DFT results

Q: What does DFT (PBEsol) give for Cu2MoRu (No. 123)?
A: The ρ_0λ averaged over transport directions is 7.391 10⁻¹⁶ Ω m², the basal-plane ρλ is 5.418 10⁻¹⁶ Ω m², the c-axis resistivity scaling figure of merit (ρ_0λ) is 27.23 10⁻¹⁶ Ω m², the polycrystalline Poisson's ratio ν (Hill average) is 0.351, the longitudinal acoustic velocity (polycrystalline average) is 5.692 km s⁻¹ and the v_t (polycrystal) is 2.724 km s⁻¹.

Q: What does r2SCAN meta-GGA give for LiGa2 (No. 225) (constrained to the AuGa2 lattice)?
A: The ρ_0λ averaged over transport directions is 7.559 10⁻¹⁶ Ω m².

Task: estimate the DFT (PBE) result for Na (P63/mmc).
Answer: ρ_0λ averaged over transport directions 14.07 10⁻¹⁶ Ω m², basal-plane ρλ 14.09 10⁻¹⁶ Ω m², c-axis resistivity scaling figure of merit (ρ_0λ) 14.04 10⁻¹⁶ Ω m², polycrystalline Poisson's ratio ν (Hill average) 0.296, longitudinal acoustic velocity (polycrystalline average) 3.665 km s⁻¹ and v_t (polycrystal) 1.973 km s⁻¹
Experiment gives Na (Im-3m) a longitudinal speed of sound of 3.305 km/s and a transverse speed of sound of 1620 m/s. Experiment gives Na (bcc, Im-3m) a Poisson's ratio of 0.34 (298 K, annealed).

Task: estimate the DFT (PBEsol) result for NiAgAl (No. 107).
Answer: ρ_0λ averaged over transport directions 8.819 10⁻¹⁶ Ω m², basal-plane ρλ 7.834 10⁻¹⁶ Ω m², c-axis resistivity scaling figure of merit (ρ_0λ) 11.78 10⁻¹⁶ Ω m² and polycrystalline Poisson's ratio ν (Hill average) 0.349

Task: estimate the DFT (PBEsol) result for NiAgRu2 (No. 123).
Answer: ρ_0λ averaged over transport directions 5.440 10⁻¹⁶ Ω m², basal-plane ρλ 4.855 10⁻¹⁶ Ω m², c-axis resistivity scaling figure of merit (ρ_0λ) 7.170 10⁻¹⁶ Ω m², polycrystalline Poisson's ratio ν (Hill average) 0.339, longitudinal acoustic velocity (polycrystalline average) 5.593 km s⁻¹ and v_t (polycrystal) 2.758 km s⁻¹

Task: estimate the DFT (PBEsol) result for NbTiN2 (No. 160).
Answer: ρ_0λ averaged over transport directions 9.853 10⁻¹⁶ Ω m², basal-plane ρλ 9.244 10⁻¹⁶ Ω m², c-axis resistivity scaling figure of merit (ρ_0λ) 11.35 10⁻¹⁶ Ω m², polycrystalline Poisson's ratio ν (Hill average) 0.370, longitudinal acoustic velocity (polycrystalline average) 7.472 km s⁻¹ and v_t (polycrystal) 3.391 km s⁻¹

Q: What does DFT (PBEsol) give for TaRuRhAl (No. 99)?
A: The ρ_0λ averaged over transport directions is 10.10 10⁻¹⁶ Ω m², the basal-plane ρλ is 10.84 10⁻¹⁶ Ω m², the c-axis resistivity scaling figure of merit (ρ_0λ) is 8.897 10⁻¹⁶ Ω m², the polycrystalline Poisson's ratio ν (Hill average) is 0.322, the longitudinal acoustic velocity (polycrystalline average) is 5.512 km s⁻¹ and the v_t (polycrystal) is 2.826 km s⁻¹.

Q: What does r2SCAN meta-GGA give for TiMoN (No. 156)?
A: The ρ_0λ averaged over transport directions is 10.90 10⁻¹⁶ Ω m², the basal-plane ρλ is 11.40 10⁻¹⁶ Ω m², the c-axis resistivity scaling figure of merit (ρ_0λ) is 10.03 10⁻¹⁶ Ω m², the polycrystalline Poisson's ratio ν (Hill average) is 0.275, the longitudinal acoustic velocity (polycrystalline average) is 7.660 km s⁻¹ and the v_t (polycrystal) is 4.266 km s⁻¹.

Q: What does r2SCAN meta-GGA give for AuCuSn2 (No. 164)?
A: The ρ_0λ averaged over transport directions is 9.939 10⁻¹⁶ Ω m², the basal-plane ρλ is 9.185 10⁻¹⁶ Ω m², the c-axis resistivity scaling figure of merit (ρ_0λ) is 11.89 10⁻¹⁶ Ω m², the polycrystalline Poisson's ratio ν (Hill average) is 0.340, the longitudinal acoustic velocity (polycrystalline average) is 3.635 km s⁻¹ and the v_t (polycrystal) is 1.791 km s⁻¹.

Task: estimate the r2SCAN meta-GGA result for TaRhAl2 (P4/mmm).
Answer: ρ_0λ averaged over transport directions 11.16 10⁻¹⁶ Ω m², basal-plane ρλ 9.911 10⁻¹⁶ Ω m², c-axis resistivity scaling figure of merit (ρ_0λ) 14.93 10⁻¹⁶ Ω m², polycrystalline Poisson's ratio ν (Hill average) 0.311, longitudinal acoustic velocity (polycrystalline average) 5.587 km s⁻¹ and v_t (polycrystal) 2.927 km s⁻¹

Q: What does DFT (PBEsol) give for RhNiAl2 (No. 123)?
A: The ρ_0λ averaged over transport directions is 11.05 10⁻¹⁶ Ω m², the basal-plane ρλ is 11.62 10⁻¹⁶ Ω m², the c-axis resistivity scaling figure of merit (ρ_0λ) is 10.07 10⁻¹⁶ Ω m², the polycrystalline Poisson's ratio ν (Hill average) is 0.305, the longitudinal acoustic velocity (polycrystalline average) is 6.519 km s⁻¹ and the v_t (polycrystal) is 3.452 km s⁻¹.

Q: What does DFT (PBEsol) give for RuAgCu2 (No. 156)?
A: The ρ_0λ averaged over transport directions is 7.013 10⁻¹⁶ Ω m², the basal-plane ρλ is 5.762 10⁻¹⁶ Ω m², the c-axis resistivity scaling figure of merit (ρ_0λ) is 12.39 10⁻¹⁶ Ω m², the polycrystalline Poisson's ratio ν (Hill average) is 0.356, the longitudinal acoustic velocity (polycrystalline average) is 5.016 km s⁻¹ and the v_t (polycrystal) is 2.371 km s⁻¹.

Task: estimate the DFT (PBEsol) result for AlCu (No. 194).
Answer: ρ_0λ averaged over transport directions 12.00 10⁻¹⁶ Ω m², basal-plane ρλ 12.09 10⁻¹⁶ Ω m², c-axis resistivity scaling figure of merit (ρ_0λ) 11.82 10⁻¹⁶ Ω m², polycrystalline Poisson's ratio ν (Hill average) 0.309, longitudinal acoustic velocity (polycrystalline average) 5.863 km s⁻¹ and v_t (polycrystal) 3.085 km s⁻¹

Q: What does r2SCAN meta-GGA give for WTa2Pt (No. 123)?
A: The ρ_0λ averaged over transport directions is 9.856 10⁻¹⁶ Ω m², the basal-plane ρλ is 10.09 10⁻¹⁶ Ω m², the c-axis resistivity scaling figure of merit (ρ_0λ) is 9.417 10⁻¹⁶ Ω m², the polycrystalline Poisson's ratio ν (Hill average) is 0.348, the longitudinal acoustic velocity (polycrystalline average) is 4.519 km s⁻¹ and the v_t (polycrystal) is 2.183 km s⁻¹.

Task: estimate the DFT (PBEsol) result for HfNbC2 (No. 123).
Answer: ρ_0λ averaged over transport directions 9.954 10⁻¹⁶ Ω m², basal-plane ρλ 10.50 10⁻¹⁶ Ω m², c-axis resistivity scaling figure of merit (ρ_0λ) 9.011 10⁻¹⁶ Ω m², polycrystalline Poisson's ratio ν (Hill average) 0.202, longitudinal acoustic velocity (polycrystalline average) 7.318 km s⁻¹ and v_t (polycrystal) 4.474 km s⁻¹

Task: estimate the DFT (PBEsol) result for Ru3Ag (No. 123).
Answer: ρ_0λ averaged over transport directions 5.084 10⁻¹⁶ Ω m², basal-plane ρλ 4.095 10⁻¹⁶ Ω m², c-axis resistivity scaling figure of merit (ρ_0λ) 9.838 10⁻¹⁶ Ω m², polycrystalline Poisson's ratio ν (Hill average) 0.298, longitudinal acoustic velocity (polycrystalline average) 5.788 km s⁻¹ and v_t (polycrystal) 3.107 km s⁻¹

Q: What does DFT (PBEsol) give for NbAl2Ir (No. 123)?
A: The ρ_0λ averaged over transport directions is 11.11 10⁻¹⁶ Ω m², the basal-plane ρλ is 9.054 10⁻¹⁶ Ω m², the c-axis resistivity scaling figure of merit (ρ_0λ) is 20.31 10⁻¹⁶ Ω m², the polycrystalline Poisson's ratio ν (Hill average) is 0.327, the longitudinal acoustic velocity (polycrystalline average) is 5.587 km s⁻¹ and the v_t (polycrystal) is 2.833 km s⁻¹.

Task: estimate the r2SCAN meta-GGA result for PtCuAl (No. 156).
Answer: ρ_0λ averaged over transport directions 8.296 10⁻¹⁶ Ω m², basal-plane ρλ 8.534 10⁻¹⁶ Ω m², c-axis resistivity scaling figure of merit (ρ_0λ) 7.857 10⁻¹⁶ Ω m², polycrystalline Poisson's ratio ν (Hill average) 0.345, longitudinal acoustic velocity (polycrystalline average) 4.641 km s⁻¹ and v_t (polycrystal) 2.256 km s⁻¹

Q: What does DFT (PBEsol) give for NiCuAl2 (No. 123)?
A: The ρ_0λ averaged over transport directions is 10.71 10⁻¹⁶ Ω m², the basal-plane ρλ is 10.03 10⁻¹⁶ Ω m², the c-axis resistivity scaling figure of merit (ρ_0λ) is 12.40 10⁻¹⁶ Ω m², the polycrystalline Poisson's ratio ν (Hill average) is 0.303, the longitudinal acoustic velocity (polycrystalline average) is 6.406 km s⁻¹ and the v_t (polycrystal) is 3.406 km s⁻¹.

Q: What does DFT (PBEsol) give for Ti2PtAl (No. 156)?
A: The ρ_0λ averaged over transport directions is 13.75 10⁻¹⁶ Ω m², the basal-plane ρλ is 10.17 10⁻¹⁶ Ω m², the c-axis resistivity scaling figure of merit (ρ_0λ) is 46.52 10⁻¹⁶ Ω m², the polycrystalline Poisson's ratio ν (Hill average) is 0.315, the longitudinal acoustic velocity (polycrystalline average) is 5.265 km s⁻¹ and the v_t (polycrystal) is 2.739 km s⁻¹.

Task: estimate the DFT (PBEsol) result for HfZrCN (P4/mmm).
Answer: ρ_0λ averaged over transport directions 11.26 10⁻¹⁶ Ω m², basal-plane ρλ 11.72 10⁻¹⁶ Ω m², c-axis resistivity scaling figure of merit (ρ_0λ) 10.45 10⁻¹⁶ Ω m², polycrystalline Poisson's ratio ν (Hill average) 0.203, longitudinal acoustic velocity (polycrystalline average) 7.138 km s⁻¹ and v_t (polycrystal) 4.358 km s⁻¹

Q: What does DFT (PBEsol) give for hexagonal close-packed Lu?
A: The ρ_0λ averaged over transport directions is 9.466 10⁻¹⁶ Ω m², the basal-plane ρλ is 13.56 10⁻¹⁶ Ω m², the c-axis resistivity scaling figure of merit (ρ_0λ) is 5.902 10⁻¹⁶ Ω m², the polycrystalline Poisson's ratio ν (Hill average) is 0.212, the longitudinal acoustic velocity (polycrystalline average) is 3.040 km s⁻¹ and the v_t (polycrystal) is 1.838 km s⁻¹.
As measured, it has a Poisson's ratio of 0.261 (polycrystal, 295 K), a longitudinal speed of sound of 2.765 km/s (293 K) and a transverse speed of sound of 1.574 km/s (293 K).

Task: estimate the DFT (PBEsol) result for RuCuAl (No. 107).
Answer: ρ_0λ averaged over transport directions 7.591 10⁻¹⁶ Ω m², basal-plane ρλ 6.329 10⁻¹⁶ Ω m², c-axis resistivity scaling figure of merit (ρ_0λ) 12.63 10⁻¹⁶ Ω m², polycrystalline Poisson's ratio ν (Hill average) 0.341, longitudinal acoustic velocity (polycrystalline average) 5.808 km s⁻¹ and v_t (polycrystal) 2.852 km s⁻¹

Task: estimate the DFT (PBEsol) result for WNbMo2 (No. 225).
Answer: ρ_0λ averaged over transport directions 7.051 10⁻¹⁶ Ω m², polycrystalline Poisson's ratio ν (Hill average) 0.306, longitudinal acoustic velocity (polycrystalline average) 5.894 km s⁻¹, v_t (polycrystal) 3.117 km s⁻¹ and θ_D from the mean sound velocity 412.8 K